{"compound": "CdCl2-type NiCl₂", "space_group": "No. 166", "system": "-3% biaxial strain in (0001), no Poisson relaxation", "method": "PBE+D3(BJ)", "hole effective mass (harmonic mean over directions) [mₑ]": 1.150, "largest atomic spin magnetic moment [Bohr magnetons]": 1.429, "strain energy per atom [meV per atom]": 15.82, "⟨σ∥⟩ (tension positive) [GPa]": -4.282, "measured": "unstrained NiCl2 (R-3m): ordered moment 2.11 μB (for Ni)"}
{"compound": "hexagonal Cs₂TiGe₃O₉", "space_group": "No. 176", "system": "+1.5% biaxial strain in (0001), no Poisson relaxation", "method": "PBE", "hole effective mass (harmonic mean over directions) [mₑ]": 3.310, "strain energy per atom [meV per atom]": 2.267, "⟨σ∥⟩ (tension positive) [GPa]": 1.723}
{"compound": "monoclinic GaAlAs₂", "space_group": "No. 8", "system": "under biaxial strain of +2% in the (001) plane", "method": "LDA", "hole effective mass (harmonic mean over directions) [mₑ]": 0.138}
{"compound": "monoclinic Sc₂Sb₂S₃Te₃", "space_group": "No. 8", "method": "PBE+D3(BJ)", "hole effective mass (harmonic mean over directions) [mₑ]": 0.414}
{"compound": "tetragonal Pb₂TiSnO₆", "space_group": "No. 123", "method": "LDA", "hole effective mass (harmonic mean over directions) [mₑ]": 0.450}
{"compound": "InGaPAs", "space_group": "I212121", "system": "-1.5% uniaxial strain along [010]", "method": "PBE", "remark": "doubtful: the gap is so narrow that the bands may be inverted", "hole effective mass (harmonic mean over directions) [mₑ]": 0.048}
{"compound": "hexagonal WMo₃S₈", "space_group": "No. 187", "method": "GFN1-xTB (tight binding)", "remark": "doubtful: it relaxed to a cell whose proportions differ from the given one's by over 8%", "hole effective mass (harmonic mean over directions) [mₑ]": 0.862, "Hill-averaged shear modulus GH [GPa]": 27.12, "Hill Young's modulus EH [GPa]": 70.04, "elastic stiffness c11 [GPa]": 163.1, "elastic stiffness c12 [GPa]": 41.59}
{"compound": "orthorhombic BaCeNCl₃", "space_group": "No. 46", "system": "under biaxial strain of +2.4% in the (001) plane", "method": "PBE", "remark": "doubtful", "hole effective mass (harmonic mean over directions) [mₑ]": 4.610}
{"compound": "trigonal Cu₂AlGaO₄", "space_group": "No. 164", "method": "PBEsol", "remark": "doubtful", "hole effective mass (harmonic mean over directions) [mₑ]": 3.896}
{"compound": "monoclinic CdZnS₂", "space_group": "No. 6", "method": "PBEsol", "hole effective mass (harmonic mean over directions) [mₑ]": 0.353}
{"compound": "MnO", "space_group": "R-3m", "system": "+1% uniaxial strain along [11-20]", "method": "SCAN", "hole effective mass (harmonic mean over directions) [mₑ]": 0.833, "largest atomic spin magnetic moment [Bohr magnetons]": 4.434, "measured": "unstrained MnO (NaCl type, rhombohedrally distorted, R-3m): ordered moment 4.7 μB (for Mn)"}
{"compound": "trigonal CSiO₄", "space_group": "No. 164", "method": "r²SCAN", "remark": "doubtful", "hole effective mass (harmonic mean over directions) [mₑ]": 1.280}